Compound	Space group	System	Method	Remark	Result	lab value
Ge7Si4C	Cm	neutral Ge vacancy (site 4 of 7), 36-atom cell	r2SCAN+SOC	-	density of states within about 0.4 eV of the Fermi level 0.143 states/eV per atom	-
Ag2In2TeS3	C2, #5	-	PBEsol	doubtful: the gap is so narrow that the bands may be inverted	mean electron effective mass 0.05 electron masses	-
Au9Cu2Ag	Cmmm, #65	-	EAM (force field)	-	shear modulus (Hill average) 33.64 GPa; Young's modulus (Hill average) 94.27 GPa; highest zone-centre vibration of the computed cell 163.8 cm⁻¹; energy of mixing from Au3Cu and Au3Ag in the P4/mmm structure 8.095 meV/atom; Poisson's ratio (Hill average) 0.401; longitudinal speed of sound in a polycrystal 3.440 km/s	-
ScWCr4	F-43m, #216	-	r2SCAN	-	formation energy 0.2 eV per atom	-
MgCN2	R-3m, #166	-	SCAN+rVV10	doubtful: it includes the strain energy of another functional's geometry	formation energy -0.8 eV per atom	formation enthalpy = -61 kcal/mol (298 K)
Pd6CuAl2 (001)	Fmmm, #69	12.1 Å thick film	HSE06	doubtful: it includes the strain energy of another functional's geometry	surface energy 1.5 J/m²	-
Ga4NAs2Sb	I-42m	(100) surface, 5.5 Å film	PBEsol	-	work function 4.6 eV	-
BaMg2Bi2	I4/mmm	-	PBEsol	-	volume 31 Å³ per atom	BaMg2Bi2 (P-3m1): volume = 33.63 Å³/atom (diffraction)
CdZn6Se7	R3m, #160	neutral vacancy on the Se sublattice (site 6 of 7), 42-atom supercell, referenced to the pure elements	PBEsol	-	formation energy 3.5 eV	-
AlB2	P6/mmm	Cr substituting for Al, 4.17% Cr	HSE06	-	density of states within about 0.4 eV of the Fermi level 0.117 states/eV per atom	-
chalcopyrite ZnSiP2	-	substitutional Ca on the Zn site, sublattice concentration 1/8	DD-r2SCANH	-	theoretical widest gap near the Fermi level 1.975 eV; theoretical gap between filled and empty levels 1.975 eV	ZnSiP2 (chalcopyrite, I-42d): band gap = 2.13 eV (300 K, pseudodirect, undoped)
Y8Sb3Te4	C2/m, #12	substitutional Se on the Te site (site 3 of 3), sublattice concentration 1/8	HSE06	-	density of states within about 0.4 eV of the Fermi level 0.389 states/eV per atom	-
Mg2CdSe2Te	Cmc21	(100) surface, 6.5 Å film	HLE16	-	electron affinity 3.8 eV	-
V2FeCoPtNi3	Imm2, #44	-	PBEsol	-	density of states within about 0.4 eV of the Fermi level 0.977 states/eV per atom; spin polarisation near the Fermi level -17.33 %; largest spin moment on one atom 2.738 μB; energy of mixing from V2Fe2PtNi3 and V2Co2PtNi3 in the I4mm structure -14.91 meV/atom	-
HgZn2S2Te	P3m1, #156	substitutional As on the S site (next to 1 Hg and 3 Zn), sublattice concentration 1/8	HSE06	-	theoretical widest gap near the Fermi level 0.949 eV; theoretical gap between filled and empty levels 0.000 eV	-
YbAuIn	P-62m	(10-10) surface, 6.7 Å film	PBEsol	-	surface energy 1.1 J/m²	-